crystal; symmetry; functional; remark; result; measured
CsNaSe; P4/nmm; DFT-PBE; -; average volume per atom 34.7 Å³ per atom; volume = 33.56 Å³/atom (diffraction)
Cu2CdO4; I41/amd; SevenNet-0 (machine-learned potential); -; average volume per atom 12.7 Å³ per atom; -
O5TiW; I4mm; DFT-PBEsol; doubtful: it includes the strain energy of another functional's geometry; E_form -2.41 eV/atom; -
O2SSnSr; P4/mmm; DFT-PBEsol; -; E_form -1.66 eV/atom; -